First-principles data

rhombohedral BTO [R3m] / r²SCAN+D3(BJ)-ATM / average volume per atom 12.9 A^3/atom; vs experimental value: volume = 12.83 Å³/atom (diffraction)
Cs2AgBiBr6 [Fm-3m] / SCAN / average volume per atom 36.0 A^3/atom
YInSe3 [R3m] / vdW-DF / average volume per atom 31.5 A^3/atom
Cu1 O8 S2 Zn1 [C2/m], +2.25% biaxial strain in the (001) plane / DFT (PBEsol) / average volume per atom 11.4 A^3/atom
YMgAl4 [F-43m] / DFT (PBEsol) / average volume per atom 19.3 A^3/atom
Ga1 La1 N1 Pt1 [P4/nmm] / DFT (PBEsol) / average volume per atom 17.2 A^3/atom
Fe5 Ni1 Pt4 [P4/mmm], +0.75% uniaxial strain along [001] / DFT (PBEsol) / average volume per atom 13.0 A^3/atom
P1 Sc2 Se1 [Pmmn], -0.75% biaxial strain in the (001) plane / DFT (PBEsol) / average volume per atom 18.7 A^3/atom
Au1 Pt2 Sn4 [R3̄m], +2% biaxial strain in the (0001) plane / r2SCAN meta-GGA / average volume per atom 22.7 A^3/atom
neptunium (Np) [P4/nmm] / r2SCAN meta-GGA / average volume per atom 18.1 A^3/atom; vs experimental value: Np (Pnma): volume = 19.22 Å³/atom (diffraction)
RbNiF6 [R-3m] / DFT-LDA / average volume per atom 12.6 A^3/atom
Ge1 O6 Te1 Y1 [P312] / DFT (PBEsol) / average volume per atom 12.5 A^3/atom